Calculated properties

compound; space group; method; volume [Å³ per atom]; expt.
R-Nb2O5; No. 12; r2SCAN+rVV10; 14; volume 14.64 Å³/atom (diffraction)
trigonal Ta2MoSi2C5; No. 156; PET-OMat-S (machine-learned potential); 12; -